orthorhombic InS (space group Pnnm) by an independent-particle absorption spectrum (r²SCAN+rVV10, shifted to HSE06's gap) → calculated optical absorption edge minus bandgap 0.62 eV, optical birefringence at 589 nm 0.610, n at 589 nm 3.23
monoclinic MoO₃ (space group No. 4) by hybrid DFT (HSE06) → calculated direct gap Eg^dir 2.82 eV [expt.: MoO3 (orthorhombic alpha-MoO3, Pnma): smallest direct gap 3.2 eV (nanostructure, diffuse reflectance spectroscopy)]
cubic Nb₄Fe₅Sb₄ (space group No. 215) by DFT (r2SCAN) → volume per atom 16.6 A^3/atom
Ti2Pt15Sn3 (space group R-3m) by DFT (r2SCAN) → calculated band gap 0.00 eV
cubic RhPdAl₂(331) surface (space group No. 225) by DFT (PBEsol) → surface energy γ 1.67 J/m²
monoclinic Cs₂Rb₈Cr₁₁Te₁₆ (space group No. 8) by Boltzmann equation in r²SCAN → relative coherence contribution to the lattice thermal conductivity at room temperature (r2SCAN) 44 %, mean phonon Γ/ω (r2SCAN, 300 K) 5.0 %
cubic Pd₂Pt₃Se₅ (space group No. 215) by DFT (r2SCAN) → volume per atom 19.9 A^3/atom
HfTiNb2 (space group F-43m) by DFT (r2SCAN) → ΔHf 0.07 eV/atom
orthorhombic Li₂InAl(101) surface (space group No. 51) by DFT (r2SCAN) → surface energy γ 0.59 J/m²
monoclinic VClF₂ (space group No. 12), temperature: 300 by HSE06+D3 → HSE06-BTE ratio of four-phonon to total scattering for heat-conducting modes at room temperature 13.2 %, Λ50 at room temperature (phonon BTE, HSE06) 21.1 nm
trigonal SrLa₄Ti₄O₁₅ (space group No. 165) by DFT (r2SCAN) → shear modulus μ 84 GPa, Young's modulus 216 GPa
W5Si3 (space group I4/mcm) by DFT (r2SCAN) → volume per atom 14.3 A^3/atom